At the SevenNet-l3i5 (machine-learned potential) level, H2TaNbS6 (R3) (remark: doubtful: it includes the strain energy of another functional's geometry) shows a heat of formation of -0.4 eV per atom.
According to LDA, quartz-type GaPO4 (at p = 8 GPa) has a V/N of 11 A^3/atom. Measurements on GaPO4 (P3121) at ambient pressure find a volume of 12.60 Å³/atom (173 K, diffraction).
At the LDA level, Zn3AuNi3Pt (P-4m2) (-1.6% (100) biaxial strain) (remark: doubtful: the average over energy may be far from the value at the Fermi level itself, and can even change the other way) shows a DOS within ~0.2 eV of EF of 0.663 states/eV per atom.
According to r2SCAN, ordered Ta0.25Nb0.75N (R-3m) (at p = 7.5 GPa) has a DOS within ~0.2 eV of EF of 0.426 states/eV per atom.
At the PET-OMat-S (machine-learned potential) level, Co6PdNi (Pm) (-1.5% biaxial strain in the (001) plane) shows an elastic strain energy of 6.382 meV per atom and a mean in-plane normal stress in the tension-positive convention of -6.040 GPa.
According to PBEsol, Ni8CO (P4/mmm) (moments aligned ferromagnetically) has a magnetization M of 0.2 μB per atom.
According to HSE06@PBE, a sheet of WMoS4 (-1% uniaxial strain in its plane, at right angles to a shortest lattice vector) has a theoretical energy gap of 2.3 eV.
At the PET-MAD-S 1.6 (machine-learned potential) level, GeBiSbSe4 (I-4m2) shows a V/N of 27 A^3/atom.
According to MACE-MPA-0 (machine-learned potential), PtPdS2 (P-3m1) has a softest optical mode frequency at q = 0 (negative if unstable) of -54.64 cm^-1.
According to MACE-MPA-0 (machine-learned potential), 19H-SiC (P3m1) (+1.5% uniaxial strain along [0001]) has a V/N of 11 A^3/atom. Measurements on unstrained SiC (P3m1) find a volume of 10.34 Å³/atom (diffraction).
At the PBEsol level, cubic perovskite AlYO3 (Pm-3m) shows a softest optical mode frequency at q = 0 (negative if unstable) of -80.11 cm^-1, a one-third of the trace of the high-frequency dielectric tensor of 4.683, a static refractive index n(0) averaged over directions of 2.164 and a birefringence (ne − no) of 0.000. Experiment gives AlYO3 (Pnma) a refractive index of 1.95 (298 K, Ce-activated) and a size of the birefringence of 0.017 (single crystal, at 589 nm). Experiment gives AlYO3 (orthorhombic distorted perovskite (Pbnm), Pnma) an electronic permittivity of 3.677 (single crystal, along a, 300 K, spectroscopic ellipsometry).
At the PBE+D3(BJ) level, beta-GaSe (P63/mmc) shows a compression modulus of 32 GPa. When GaSe (P-6m2) is measured, the bulk modulus is 28.6 GPa (the Reuss average, which is a lower bound, from measured elastic constants).